Calculated properties

According to LAK, orthorhombic barium bromide (#62) has a calculated Eg (direct) of 4.88 eV.
In the lab, KTaO3 (Pm-3m) shows a smallest direct gap of 4.35 eV (single crystal, spectroscopic ellipsometry). At the CAM-B3LYP level, perovskite KTO (on the r2SCAN structure) shows a calculated Eg (direct) of 7.22 eV.
In the lab, CeRu4P12 (Im-3) shows a band gap of 0.08 eV (filled skutterudite, NMR). According to HSE06+D3, CeRu4P12 (#204) has a calculated Eg (direct) of 0.44 eV.
Experiment gives AgI (F-43m) a band gap of 2.8 eV (zincblende). According to B3LYP, gamma-silver(I) iodide has a calculated Eg (direct) of 2.75 eV.
In the lab, RbBr (Fm-3m) shows a band gap of 7.51 eV (NaCl structure). At the B3LYP level, rock-salt rubidium bromide (#225) (on the r2SCAN+rVV10 structure) shows a calculated Eg (direct) of 5.83 eV.
In the lab, NiNb2O6 (Pbcn) shows a band gap of 2.2 eV (columbite-type orthorhombic). At the DFT (r2SCAN) level, NiNb2O6 (Pbcn) shows a calculated Eg (direct) of 2.45 eV.
Experiment gives Li2ZnSnSe4 (Pc) a band gap of 2.0 eV (powder, diffuse reflectance). According to an optimally tuned hybrid with spin-orbit coupling, Li2ZnSnSe4 (Pc) (on the r2SCAN structure) has a calculated Eg (direct) of 3.09 eV.
Experimentally, Cs3Sb2Br9 (P-3m1) has a band gap of 2.36 eV (trigonal). According to LAK, cesium antimony bromide (#164) has a calculated Eg (direct) of 2.24 eV.
In experiments on InPS4 (I-4), the band gap is 3.44 eV. At the MS2 level, InPS4 (#82) shows a calculated Eg (direct) of 2.94 eV.
In the lab, Sm2Ti2O5S2 (I4/mmm) shows a band gap of 2.0 eV (approximate value). At the B3LYP level, Sm2Ti2O5S2 (#139) (remark: 4f levels left out) shows a calculated Eg (direct) of 2.26 eV.
At the DFT-LDA level, Mn2Mo3O8 (#186) shows a calculated Eg (direct) of 0.44 eV.
According to QSGW with the vertex, Zn2MoO4(TeO3) (P21) (on the r2SCAN structure) has a calculated Eg (direct) of 6.40 eV.